PBEsol run on tetragonal Y₄Ag₃Zn (space group P4/mmm, no. 123), +2% biaxial strain in the (001) plane finished: volume = 23 Å³ per atom
r2SCAN run on TaAsP (space group P2/c) finished: energy of formation = -0.6 eV per atom
PBEsol run on V5ReRu4 (space group P4/mmm) finished: energy of formation = -0.3 eV per atom
PBEsol run on rhombohedral Ca₂Ag₃Ga (space group R-3m, no. 166) finished: density of states within about 0.2 eV of the Fermi level = 0.546 states/eV per atom, shear modulus (Hill average) = 27.51 GPa, Young's modulus (Hill average) = 72.30 GPa, elastic constant C11 = 112.3 GPa, elastic constant C12 = 48.12 GPa, elastic constant C13 = 39.78 GPa
r2SCAN run on tetragonal Zr₅Ru₄Co (space group P4/mmm, no. 123) finished: density of states within about 0.2 eV of the Fermi level = 0.416 states/eV per atom
HSE06 run on trigonal Cu₃Pb₃Se₅Te (space group P3m1, no. 156), on the lattice of Sn3Pb3Se5Te finished: density of states within about 0.4 eV of the Fermi level = 0.475 states/eV per atom
r2SCAN run on monoclinic Mo₄WAl (space group C2/m, no. 12), -1% biaxial strain in the (001) plane finished: volume = 15 Å³ per atom
PBEsol run on rhombohedral KSmSe₂ (space group R-3m, no. 166) finished: computed band gap = 0.0 eV
r2SCAN run on monoclinic ordered Cu₂In₀.₅Al₀.₅ (space group C2/m, no. 12) finished: bulk modulus = 130 GPa
PBEsol run on orthorhombic Al₃N₂As (space group Cmc2₁, no. 36), +0.75% biaxial strain in the (001) plane finished: volume = 14 Å³ per atom
r2SCAN run on MnCo5Ga2 (space group I4/mmm), +1% biaxial strain in the (110) plane finished: net moment = 1.3 μB per atom
PET-OMat-S (machine-learned potential) run on hexagonal WNi₇ (space group P-6m2, no. 187) finished: elastic constant C44 = 68.35 GPa, Poisson's ratio (Hill average) = 0.327, longitudinal speed of sound in a polycrystal = 5.549 km/s, transverse speed of sound in a polycrystal = 2.814 km/s, elastic Debye temperature = 418.0 K
HLE17 run on tetragonal CaIn₂Sb (space group P4/mmm, no. 123) (remark: doubtful) finished: mean Fermi velocity = 7.276 10⁵ m/s
HLE16 run on trigonal Mn₂GeBr₆ (space group P-31m, no. 162), P-31m order with 33% unlike pairs finished: largest spin moment on one atom = 4.645 μB
CAM-B3LYP run on C2H4FNS (space group P-1) finished: computed smallest direct gap = 7.357 eV
LDA run on monoclinic ZrHfSe₂Te₂ (space group P2/m, no. 10), +1.5% uniaxial strain along [100] finished: volume = 26 Å³ per atom
LDA (VWN) run on tetragonal Bi₂O₂Se (space group I4/mmm, no. 139), +1.5% shear strain between [001] and [100] (remark: doubtful) finished: hole mass (harmonic mean over directions) = 0.466 m_e [measured: unstrained Bi2O2Se (I4/mmm): hole mass 0.3 m_e (single crystal, transverse, ARPES)]
HSE06 run on rhombohedral Ta₇Mo (space group R-3m, no. 166) finished: density of states within about 0.2 eV of the Fermi level = 0.842 states/eV per atom
PET-OMat-S (machine-learned potential) run on trigonal In₃TiSn₂N₂ (space group P3m1, no. 156) (remark: without LO-TO splitting) finished: top optical phonon = 514 cm⁻¹
mBJ run on SrB2PtO6 (space group R-3) finished: hole mass (harmonic mean over directions) = 2.721 m_e
BLYP run on rhombohedral SrTiSb₂ (space group R-3m, no. 166) finished: computed band gap = 0.0 eV
PBEsol run on tetragonal MnFe₂Si (space group P4₂/mmc, no. 131) finished: computed band gap = 0.0 eV
SG4 run on triclinic Ta₄Nb₇ (space group P-1, no. 2), at 6 GPa finished: density of states within about 0.4 eV of the Fermi level = 1.383 states/eV per atom
PET-OMat-S (machine-learned potential) run on cubic MnGe (space group Pm-3m, no. 221), on the lattice of MnSi finished: bulk modulus = 281 GPa [measured: MnGe (cubic B20, P213): bulk modulus 106 GPa (powder, neutron diffraction under pressure)]